Calculated properties

We ran GGA-PBEsol on a (11-20)-oriented surface of Li5Mg (space group No. 187) (6.1-Å-thick slab) and found that its density of states within about 0.2 eV of the Fermi level is 0.620 states/eV per atom.
We ran GGA-PBE on a (100)-oriented surface of YSc2In3N6 (space group No. 12) (7.0-Å-thick slab) and found that its electron affinity is 3.1 eV.
When B_Si (site 1 of 2) in BiSi2NbO8 (space group No. 119) (1 out of 6) is calculated with GGA-PBE, the lattice constant a is 6.867 Å, the lattice constant c is 6.014 Å, the mean distance from the doped site to its 4 nearest neighbours is 1.705 Å and the change in volume per atom is -0.432 %.
We ran GGA-PBEsol on a nanosheet of CdTiBrCl5 and found that its mean distance to the nearest neighbour is 2.392 Å, its height between the outermost atoms is 2.912 Å, its lattice constant a is 6.441 Å, its lattice constant b is 6.450 Å, its mean distance from Cl to its 2 nearest neighbours is 2.484 Å and its mean distance from Br to its 2 nearest neighbours is 2.610 Å.
When a (110)-oriented surface of Fe2CoPd (space group No. 123) (3.9-Å-thick slab) is calculated with GGA-PBE, the work function is 4.6 eV.
We ran GGA-PBEsol on a (110)-oriented surface of ordered Hf0.5Zr0.5N (space group No. 123) (4.6-Å-thick slab) (remark: doubtful: it includes the strain energy of another functional's geometry) and found that its surface energy is 1.8 J/m2.
We ran PBE+D4 on a nanosheet of BiTeI (space group No. 156) (number of layers: 3) and found that its calculated smallest direct gap is 1.002 eV. In experiments on bulk BiTeI (P-3m1), the band gap is 0.38 eV.
When B3 MgO is calculated with GGA-PBE, the highest zone-centre vibration of the computed cell is 517.6 cm⁻¹.
We ran GGA-PBE on neutral O_i in WO3 (space group No. 113) (calculated in a cell of 32 atoms) (remark: doubtful) and found that its calculated widest gap near the Fermi level is 0.570 eV. Measurements on undoped WO3 (P21/c) find a band gap of 2.6 eV (bulk).
We ran GGA-PBE on a nanosheet of NbO2 (with +1% equibiaxial strain applied in the sheet plane) (remark: doubtful) and found that its density of states within about 0.4 eV of the Fermi level is 0.596 states/eV per atom.
We ran GGA-PBEsol on Ga3AlAs2PSb (space group No. 6) (remark: doubtful) and found that its hole mass (harmonic mean over directions) is 0.291 m_e.
We ran DFT-LDA on a nanosheet of TiSSe (space group No. 156) (1-layer-thick film) and found that its density of states within about 0.2 eV of the Fermi level is 0.269 states/eV per atom.
When neutral Al_Rh in LiRhAl2 (space group No. 225) (32-atom host supercell, chemical potentials taken from the elemental phases) is calculated with GGA-PBE (remark: doubtful: it includes the strain energy of another functional's geometry), the formation energy is 2.2 eV.
We ran MS2 on the (110) surface of Ta (space group Im-3m) (11.6 Å film) and found that its work function is 4.8 eV. Experiment gives it a work function of 4.8 eV (bcc, (110) face).
We ran PBE+D3 on a (11-20)-oriented surface of ordered In0.5Ga0.5Sb (space group No. 156) (8.9-Å-thick slab) and found that its electron affinity is 3.7 eV.
When AgGaO2 (space group No. 156) is calculated with SevenNet-0 (machine-learned potential), the lowest optical phonon at the zone centre (negative if imaginary) is 32.76 cm⁻¹.
When neutral V_Mn (next to 1 As, 4 Cu and 4 Sb) in Cu2Mn2AsSb (space group No. 99) (24-atom host supercell, chemical potentials taken from the elemental phases) is calculated with GGA-PBEsol (remark: not the ground state), the formation energy is -0.9 eV.
When Pb7S6Se (space group C2/m) is calculated with GGA-PBE, the shear modulus (Hill average) is 29.60 GPa, the Young's modulus (Hill average) is 74.58 GPa, the Poisson's ratio (Hill average) is 0.260, the longitudinal speed of sound in a polycrystal is 3.507 km/s and the transverse speed of sound in a polycrystal is 1.997 km/s.
We ran GGA-PBEsol on the (10-10) surface of wurtzite AlAs (space group P63mc) (10.4 Å film) and found that its surface energy is 0.7 J/m2.
When neutral V_Ge (site 4 of 4) in Ge4SnC3 (space group No. 156) (32-atom host supercell, chemical potentials taken from the elemental phases) is calculated with GGA-PBE (remark: doubtful), the formation energy is -0.2 eV.
When ordered AlP0.8As0.2 (space group No. 119) is calculated with vdW-DF-cx, the calculated widest gap near the Fermi level is 1.424 eV and the calculated gap between filled and empty levels is 1.424 eV.
When a neutral N vacancy in Sc3AlN (space group Pm-3m) (40-atom cell) is calculated with GGA-PBE, the density of states within about 0.4 eV of the Fermi level is 0.528 states/eV per atom.
We ran GGA-PBE on a (11-20)-oriented surface of Be (space group No. 194) (10.2-Å-thick slab) and found that its mean distance to the nearest neighbour is 2.176 Å, its distance between the film's outermost nuclei is 8.899 Å and its shortest distance between two atoms is 2.160 Å.
We ran r2SCAN+rVV10 on SnPbZrTiO6 (space group No. 160) and found that its volume is 13 Å³/atom.
We ran r²SCAN on PdTe2 (space group No. 164) (remark: doubtful) and found that its mean Fermi velocity is 6.507 10⁵ m/s.
We ran HSE06@PBE on PbBr2 (space group No. 186) and found that its calculated smallest direct gap is 3.307 eV. Experimentally, PbBr2 (Pnma) has a band gap of 4.1 eV (8 K, two-photon excitation spectroscopy).
When a (110)-oriented surface of SiCO4 (space group No. 20) (4.5-Å-thick slab) is calculated with GGA-PBE, the ionization potential is 8.5 eV.
When the (110) surface of zinc-blende InSb (space group F-43m) (9.4 Å film) is calculated with r2SCAN+rVV10, the ionization potential is 4.8 eV. As measured, it has an ionisation energy of 4.77 eV (single crystal, (110) face, 300 K, p-type, 5e14 cm-3, photoelectric emission).
When In substituting for Ti in rhombohedral BaTiO3 (space group R3m) (25% In) is calculated with HSE (remark: doubtful), the net spin moment of the cell is 0.498 μB and the largest spin moment on one atom is 0.054 μB.
We ran GGA-PBEsol on TiSnSe4 (space group No. 12) (remark: doubtful: it includes the strain energy of another functional's geometry) and found that its formation energy is -0.7 eV/atom.
When a sheet of SiSSe (space group P3m1) (4 layers) is calculated with r2SCAN+rVV10 (remark: doubtful), the electron affinity is 4.9 eV.
When a (11-20)-oriented surface of TaMoCN (space group No. 156) (4.4-Å-thick slab) is calculated with GGA-PBEsol, the calculated band gap is 0.0 eV.